Relaxed structures from a DFT study of interstitial Li in AlP (F-43m)

They can include metastable forms and reference structures, such as a clean host or a free molecule. Learned potentials proposed many of the starting structures, and made any amorphous part.

A periodic cell (Al27LiP27, charge +1), relaxed in r2SCAN:
55
Lattice="-8.2175 0 8.2175 0 8.2175 8.2175 -8.2175 8.2175 0" pbc="T T T"
Al -5.473 5.453 0.046
Al -0.022 2.687 2.696
Al -2.744 5.448 2.725
Al -5.479 8.186 2.729
P -4.109 4.088 4.092
P -6.845 6.823 4.093
P -9.586 9.56 4.099
Al -5.478 0.046 5.457
Al -2.741 2.719 5.456
Al -10.891 5.452 5.462
Al -5.476 5.453 5.461
Al -0.066 5.453 5.453
Al -8.209 8.186 5.458
Al -2.744 8.186 5.462
Al -5.479 10.869 5.457
P -6.845 4.087 6.827
P -9.578 6.835 6.839
P -4.108 6.823 6.827
P -12.315 9.576 6.839
P -6.855 9.556 6.838
P -9.594 12.296 6.836
Al -5.481 2.718 8.195
Al -8.212 5.449 8.191
Al -2.742 5.455 8.194
Al -10.953 8.196 8.202
Al -5.474 8.186 8.192
Al -0.018 8.21 8.219
Al -8.218 10.931 8.2
Al -2.715 10.906 8.22
P -9.586 4.095 9.567
P -12.314 6.835 9.578
P -6.86 6.836 9.556
P -15.053 9.56 9.569
P -9.588 9.569 9.566
P -4.118 9.562 9.569
P -12.317 12.295 9.559
P -6.854 12.296 9.575
P -9.584 15.032 9.569
Al -5.482 5.452 10.868
Al -8.222 8.198 10.931
Al -2.717 8.21 10.917
Al -10.954 10.929 10.936
Al -5.474 10.938 10.942
Al -8.209 13.672 10.945
P -9.596 6.837 12.294
P -12.317 9.556 12.3
P -6.86 9.576 12.294
P -15.078 12.29 12.293
P -9.579 12.295 12.299
P -12.319 15.048 12.298
Al -8.212 10.938 13.68
Li -13.693 13.679 13.677
P -9.584 9.561 15.035
P -12.313 12.289 15.058
P -15.072 15.048 15.052

A periodic cell (Al64LiP64, charge +1), relaxed in r2SCAN:
129
Lattice="-10.9567 0 10.9567 0 10.9567 10.9567 -10.9567 10.9567 0" pbc="T T T"
Al -0.024 0.024 0.023
Al -2.74 2.738 0.005
Al -5.454 5.454 0.025
Al -8.216 8.218 0.074
Al -2.74 0.003 2.739
Al -5.473 2.738 2.738
Al -0.006 2.738 2.74
Al -8.214 5.475 2.749
Al -2.739 5.47 2.739
Al -10.96 8.221 2.748
Al -5.474 8.213 2.75
Al -8.221 10.96 2.749
P -4.111 4.109 4.11
P -6.848 6.849 4.111
P -9.587 9.588 4.11
P -12.325 12.323 4.11
Al -5.455 0.024 5.455
Al -8.214 2.75 5.474
Al -2.739 2.738 5.472
Al -10.955 5.482 5.48
Al -5.479 5.479 5.479
Al -0.025 5.454 5.453
Al -13.688 8.221 5.476
Al -8.218 8.218 5.481
Al -2.751 8.214 5.473
Al -10.955 10.955 5.48
Al -5.481 10.956 5.48
Al -8.221 13.686 5.475
P -6.849 4.112 6.847
P -4.111 6.849 6.847
P -9.587 6.85 6.848
P -12.325 9.588 6.848
P -6.849 9.588 6.848
P -9.587 12.325 6.848
P -15.064 12.329 6.851
P -12.328 15.064 6.851
Al -8.218 0.076 8.217
Al -10.961 2.75 8.22
Al -5.475 2.749 8.213
Al -13.686 5.475 8.221
Al -8.218 5.482 8.217
Al -2.749 5.475 8.213
Al -16.361 8.218 8.219
Al -10.954 8.218 8.217
Al -5.482 8.218 8.217
Al -0.075 8.218 8.214
Al -13.686 10.96 8.214
Al -8.218 10.954 8.217
Al -2.75 10.96 8.22
Al -10.96 13.686 8.214
Al -5.475 13.685 8.221
Al -8.218 16.362 8.217
P -9.588 4.112 9.586
P -12.325 6.849 9.587
P -6.849 6.85 9.586
P -15.052 9.599 9.599
P -9.588 9.588 9.586
P -4.111 9.588 9.586
P -17.794 12.341 9.598
P -12.327 12.327 9.587
P -6.849 12.325 9.586
P -15.067 15.068 9.586
P -9.598 15.054 9.598
P -12.339 17.795 9.596
Al -8.222 2.749 10.96
Al -10.957 5.478 10.956
Al -5.481 5.481 10.954
Al -13.685 8.213 10.96
Al -8.219 8.218 10.953
Al -2.749 8.221 10.959
Al -16.428 10.965 10.964
Al -10.956 10.956 10.954
Al -5.48 10.955 10.955
Al -13.696 13.697 10.953
Al -8.215 13.685 10.96
Al -10.964 16.428 10.963
P -12.325 4.109 12.324
P -9.588 6.849 12.323
P -15.063 6.852 12.329
P -17.793 9.599 12.34
P -12.326 9.589 12.325
P -6.849 9.588 12.323
P -20.541 12.329 12.328
P -15.062 12.333 12.33
P -9.589 12.327 12.325
P -4.11 12.324 12.324
P -17.805 15.068 12.325
P -12.331 15.063 12.33
P -6.852 15.064 12.327
P -15.067 17.807 12.325
P -9.597 17.795 12.338
P -12.327 20.541 12.326
Al -8.222 5.475 13.686
Al -10.962 8.213 13.684
Al -5.476 8.221 13.686
Al -13.697 10.956 13.695
Al -8.215 10.96 13.685
Al -16.439 13.697 13.695
Al -10.954 13.697 13.695
Al -13.696 16.44 13.695
P -12.329 6.852 15.063
P -15.067 9.59 15.065
P -9.6 9.599 15.05
P -17.805 12.327 15.065
P -12.331 12.333 15.06
P -6.852 12.328 15.063
P -20.541 15.064 15.064
P -15.062 15.064 15.06
P -9.588 15.068 15.066
P -17.795 17.795 15.053
P -12.326 17.807 15.066
P -15.066 20.541 15.065
Al -8.22 8.218 16.359
Al -10.965 10.965 16.427
Al -13.697 13.697 16.437
Al -16.429 16.428 16.428
P -12.341 9.599 17.792
P -15.066 12.327 17.803
P -9.599 12.341 17.793
P -17.795 15.053 17.794
P -12.326 15.068 17.804
P -20.553 17.797 17.796
P -15.055 17.794 17.795
P -17.799 20.551 17.797
Li -19.173 19.182 19.174
P -12.328 12.328 20.54
P -15.065 15.065 20.54
P -20.551 20.551 20.55
P -17.797 17.796 20.552

A periodic cell (Al27LiP27, charge +1), relaxed in HSE06:
55
Lattice="-8.2175 0 8.2175 0 8.2175 8.2175 -8.2175 8.2175 0" pbc="T T T"
Al -5.473 5.453 0.046
Al -0.022 2.687 2.696
Al -2.744 5.448 2.725
Al -5.479 8.186 2.729
P -4.109 4.088 4.092
P -6.845 6.823 4.093
P -9.586 9.56 4.099
Al -5.478 0.046 5.457
Al -2.741 2.719 5.456
Al -10.891 5.452 5.462
Al -5.476 5.453 5.461
Al -0.066 5.453 5.453
Al -8.209 8.186 5.458
Al -2.744 8.186 5.462
Al -5.479 10.869 5.457
P -6.845 4.087 6.827
P -9.578 6.835 6.839
P -4.108 6.823 6.827
P -12.315 9.576 6.839
P -6.855 9.556 6.838
P -9.594 12.296 6.836
Al -5.481 2.718 8.195
Al -8.212 5.449 8.191
Al -2.742 5.455 8.194
Al -10.953 8.196 8.202
Al -5.474 8.186 8.192
Al -0.018 8.21 8.219
Al -8.218 10.931 8.2
Al -2.715 10.906 8.22
P -9.586 4.095 9.567
P -12.314 6.835 9.578
P -6.86 6.836 9.556
P -15.053 9.56 9.569
P -9.588 9.569 9.566
P -4.118 9.562 9.569
P -12.317 12.295 9.559
P -6.854 12.296 9.575
P -9.584 15.032 9.569
Al -5.482 5.452 10.868
Al -8.222 8.198 10.931
Al -2.717 8.21 10.917
Al -10.954 10.929 10.936
Al -5.474 10.938 10.942
Al -8.209 13.672 10.945
P -9.596 6.837 12.294
P -12.317 9.556 12.3
P -6.86 9.576 12.294
P -15.078 12.29 12.293
P -9.579 12.295 12.299
P -12.319 15.048 12.298
Al -8.212 10.938 13.68
Li -13.693 13.679 13.677
P -9.584 9.561 15.035
P -12.313 12.289 15.058
P -15.072 15.048 15.052

A periodic cell (Al27LiP27, net moment 1 μB), relaxed in HSE06:
55
Lattice="-8.2175 0 8.2175 0 8.2175 8.2175 -8.2175 8.2175 0" pbc="T T T"
Al -5.474 5.451 0.045
Al -0.027 2.685 2.694
Al -2.74 5.446 2.727
Al -5.481 8.186 2.725
P -4.111 4.088 4.095
P -6.847 6.825 4.089
P -9.587 9.566 4.098
Al -5.478 0.034 5.457
Al -10.889 5.449 5.461
Al -5.477 5.452 5.46
Al -0.067 5.451 5.455
Al -8.216 8.184 5.455
Al -2.739 8.186 5.464
Al -10.955 10.933 5.459
Al -5.478 10.87 5.459
P -6.844 4.088 6.824
P -9.577 6.838 6.838
P -4.107 6.825 6.83
P -12.316 9.575 6.84
P -6.856 9.559 6.835
P -9.594 12.3 6.837
Al -5.48 2.715 8.195
Al -8.214 5.447 8.19
Al -10.95 8.193 8.203
Al -5.472 8.187 8.194
Al -0.025 8.204 8.219
Al -8.222 10.928 8.2
Al -2.709 10.902 8.225
Al -10.954 13.67 8.198
P -9.585 4.101 9.568
P -12.316 6.837 9.581
P -6.858 6.838 9.553
P -15.056 9.563 9.564
P -9.587 9.571 9.566
P -4.115 9.564 9.572
P -12.317 12.297 9.561
P -6.855 12.298 9.573
P -9.584 15.038 9.568
Al -5.48 5.452 10.871
Al -8.224 8.194 10.93
Al -10.951 10.927 10.935
Al -5.475 10.933 10.94
Al -8.216 13.669 10.94
Al -10.928 16.421 10.916
P -9.597 6.841 12.295
P -12.317 9.559 12.301
P -6.858 9.576 12.294
P -15.078 12.294 12.291
P -9.579 12.298 12.297
P -12.317 15.052 12.3
Al -8.216 10.934 13.677
Li -13.694 13.682 13.676
P -9.583 9.567 15.035
P -12.311 12.291 15.062
P -15.073 15.053 15.051

A periodic cell (Al27LiP27, charge +1), relaxed in DD-RSH-CAM:
55
Lattice="-8.2175 0 8.2175 0 8.2175 8.2175 -8.2175 8.2175 0" pbc="T T T"
Al -5.473 5.453 0.046
Al -0.022 2.687 2.696
Al -2.744 5.448 2.725
Al -5.479 8.186 2.729
P -4.109 4.088 4.092
P -6.845 6.823 4.093
P -9.586 9.56 4.099
Al -5.478 0.046 5.457
Al -2.741 2.719 5.456
Al -10.891 5.452 5.462
Al -5.476 5.453 5.461
Al -0.066 5.453 5.453
Al -8.209 8.186 5.458
Al -2.744 8.186 5.462
Al -5.479 10.869 5.457
P -6.845 4.087 6.827
P -9.578 6.835 6.839
P -4.108 6.823 6.827
P -12.315 9.576 6.839
P -6.855 9.556 6.838
P -9.594 12.296 6.836
Al -5.481 2.718 8.195
Al -8.212 5.449 8.191
Al -2.742 5.455 8.194
Al -10.953 8.196 8.202
Al -5.474 8.186 8.192
Al -0.018 8.21 8.219
Al -8.218 10.931 8.2
Al -2.715 10.906 8.22
P -9.586 4.095 9.567
P -12.314 6.835 9.578
P -6.86 6.836 9.556
P -15.053 9.56 9.569
P -9.588 9.569 9.566
P -4.118 9.562 9.569
P -12.317 12.295 9.559
P -6.854 12.296 9.575
P -9.584 15.032 9.569
Al -5.482 5.452 10.868
Al -8.222 8.198 10.931
Al -2.717 8.21 10.917
Al -10.954 10.929 10.936
Al -5.474 10.938 10.942
Al -8.209 13.672 10.945
P -9.596 6.837 12.294
P -12.317 9.556 12.3
P -6.86 9.576 12.294
P -15.078 12.29 12.293
P -9.579 12.295 12.299
P -12.319 15.048 12.298
Al -8.212 10.938 13.68
Li -13.693 13.679 13.677
P -9.584 9.561 15.035
P -12.313 12.289 15.058
P -15.072 15.048 15.052

A periodic cell (Al27LiP27, net moment 1 μB), relaxed in DD-RSH-CAM:
55
Lattice="-8.2175 0 8.2175 0 8.2175 8.2175 -8.2175 8.2175 0" pbc="T T T"
Al -5.474 5.451 0.045
Al -0.027 2.685 2.694
Al -2.74 5.446 2.727
Al -5.481 8.186 2.725
P -4.111 4.088 4.095
P -6.847 6.825 4.089
P -9.587 9.566 4.098
Al -5.478 0.034 5.457
Al -10.889 5.449 5.461
Al -5.477 5.452 5.46
Al -0.067 5.451 5.455
Al -8.216 8.184 5.455
Al -2.739 8.186 5.464
Al -10.955 10.933 5.459
Al -5.478 10.87 5.459
P -6.844 4.088 6.824
P -9.577 6.838 6.838
P -4.107 6.825 6.83
P -12.316 9.575 6.84
P -6.856 9.559 6.835
P -9.594 12.3 6.837
Al -5.48 2.715 8.195
Al -8.214 5.447 8.19
Al -10.95 8.193 8.203
Al -5.472 8.187 8.194
Al -0.025 8.204 8.219
Al -8.222 10.928 8.2
Al -2.709 10.902 8.225
Al -10.954 13.67 8.198
P -9.585 4.101 9.568
P -12.316 6.837 9.581
P -6.858 6.838 9.553
P -15.056 9.563 9.564
P -9.587 9.571 9.566
P -4.115 9.564 9.572
P -12.317 12.297 9.561
P -6.855 12.298 9.573
P -9.584 15.038 9.568
Al -5.48 5.452 10.871
Al -8.224 8.194 10.93
Al -10.951 10.927 10.935
Al -5.475 10.933 10.94
Al -8.216 13.669 10.94
Al -10.928 16.421 10.916
P -9.597 6.841 12.295
P -12.317 9.559 12.301
P -6.858 9.576 12.294
P -15.078 12.294 12.291
P -9.579 12.298 12.297
P -12.317 15.052 12.3
Al -8.216 10.934 13.677
Li -13.694 13.682 13.676
P -9.583 9.567 15.035
P -12.311 12.291 15.062
P -15.073 15.053 15.051
